DFT results

## Rh2 Sc3 (P-3m1)
r2SCAN results
ρ_calc: 5.808 g/cm^3
average nearest-neighbor distance: 2.743 Å
lattice parameter along the a axis: 4.457 Å
c lattice constant: 5.662 Å
mean Rh-site bond distance (CN = 11): 2.876 Å

## Ag1 Cd1 Li1 Se3 Si1 Te1 (P1)
HSE06 results
ρ_calc: 4.889 g/cm^3
average nearest-neighbor distance: 2.440 Å
lattice parameter along the a axis: 5.900 Å
lattice constant b: 5.907 Å
c lattice constant: 7.295 Å
mean Cd-site bond distance (CN = 4): 2.734 Å

## Ge1 Mg6 O8 (Fm-3m), -1.5% isotropic strain within the (001) plane
r2SCAN results
ρ_calc: 4.003 g/cm^3
average nearest-neighbor distance: 1.988 Å
shortest center-to-vertex distance in the O coordination polyhedron: 1.898 Å
longest O bond length in the first coordination shell: 2.120 Å
strain perpendicular to the (001) plane: 1.015 %

## In6 Lu1 O2 Sc1 (Fm-3m)
r2SCAN results
ρ_calc: 7.376 g/cm^3
average nearest-neighbor distance: 2.562 Å
lattice parameter along the a axis: 9.462 Å
mean In-site bond distance (CN = 2): 2.366 Å

## L11 PdPt (R-3m)
r2SCAN results
ρ_calc: 16.62 g/cm^3
average nearest-neighbor distance: 2.762 Å
lattice parameter along the a axis: 2.762 Å
c lattice constant: 13.67 Å
mean Pt-site bond distance (CN = 12): 2.772 Å

## Ga1 In1 S1 Se2 (Cc)
r2SCAN results
ρ_calc: 4.056 g/cm^3
average nearest-neighbor distance: 2.351 Å
lattice parameter along the a axis: 10.34 Å
lattice constant b: 10.17 Å
c lattice constant: 7.520 Å
β (conventional cell): 129.1 degrees

## ordered Mg0.25Hg0.75S0.5Se0.5 (R3m)
r2SCAN results
ρ_calc: 8.133 g/cm^3
average nearest-neighbor distance: 2.749 Å
lattice parameter along the a axis: 3.927 Å
c lattice constant: 38.89 Å
mean Hg-site bond distance (CN = 6): 2.816 Å

## potassium hydrosulfide (P2_1/m)
r2SCAN results
ρ_calc: 1.726 g/cm^3
average nearest-neighbor distance: 1.874 Å
lattice parameter along the a axis: 4.351 Å
lattice constant b: 4.931 Å
c lattice constant: 6.588 Å
β (conventional cell): 100.8 degrees
experimental value: a = 4.306, b = 4.91, c = 6.538 Å (4 K, neutron powder diffraction, on the paper's own axes); KHS (trigonal, R-3m): density 1.7 g/cm³

## Mo1 Rh1 Ru5 W1 (Amm2)
r2SCAN results
ρ_calc: 13.16 g/cm^3
average nearest-neighbor distance: 2.671 Å
lattice parameter along the a axis: 4.333 Å
lattice constant b: 5.466 Å
c lattice constant: 9.460 Å
mean Rh-site bond distance (CN = 12): 2.709 Å

## BaAgBiTe3 (P21/m)
r2SCAN results
ρ_calc: 6.603 g/cm^3
average nearest-neighbor distance: 3.071 Å
lattice parameter along the a axis: 9.406 Å
lattice constant b: 4.575 Å
c lattice constant: 10.07 Å
β (conventional cell): 103.7 degrees

## Ta2AlC (R3m)
r2SCAN results
ρ_calc: 11.66 g/cm^3
average nearest-neighbor distance: 2.341 Å
lattice parameter along the a axis: 3.068 Å
c lattice constant: 21.01 Å
mean Al-site bond distance (CN = 12): 2.960 Å
experimental value: Ta2AlC (P63/mmc): density 11.46 g/cm³

## La1 Se4 Y1 (C2/m)
PBEsol results
ρ_calc: 5.477 g/cm^3
average nearest-neighbor distance: 2.706 Å
lattice parameter along the a axis: 17.05 Å
lattice constant b: 4.663 Å
c lattice constant: 9.322 Å
β (conventional cell): 117.2 degrees